InBa4As3Te (No. 55) was studied in r²SCAN+rVV10, where its computed band gap equals 1.04 eV.
Within HSE06, BeSi4O9 (Cc) is found to have a computed band gap of 7.44 eV.
InNaN (No. 194) was studied in r2SCAN, where its computed band gap equals 0.00 eV.
Within r2SCAN, TiSrTeO6 (No. 149) is found to have a computed band gap of 3.09 eV.
Within HSE06, Zr4BiTe3 (No. 59) is found to have a computed band gap of 0.00 eV.
Within HSE06, CuLiI2 (No. 122) is found to have a computed band gap of 3.72 eV.
AuCa3I5 (No. 164) was studied in HSE06, where its computed band gap equals 1.02 eV.
Within HSE06, TcGa7Si8O28 (No. 1) is found to have a computed band gap of 3.23 eV.
Tl2TeO6 (No. 136) was studied in PBEsol, where its computed band gap equals 0.00 eV.
Al4HfC4 (No. 166) was studied in HSE06, where its computed band gap equals 0.72 eV.
Within HSE06, Zn8Ge3SiO16 (No. 3) is found to have a computed band gap of 3.83 eV.
Within r²SCAN+rVV10, La2Pb2O7 (No. 227) is found to have a computed band gap of 1.46 eV.
Within HSE06, Bi3B4Br5 (No. 146) is found to have a computed band gap of 1.71 eV.
Within HSE06, phenacite-type zinc germanate is found to have a computed band gap of 4.07 eV. When it is measured, the band gap is 4.4 eV (powder, diffuse reflectance).
Within HSE06, Mg3B2N4 (No. 68) is found to have a computed band gap of 3.85 eV.
Within r2SCAN, pyrochlore Ir2Ca2O7 is found to have a computed band gap of 0.00 eV.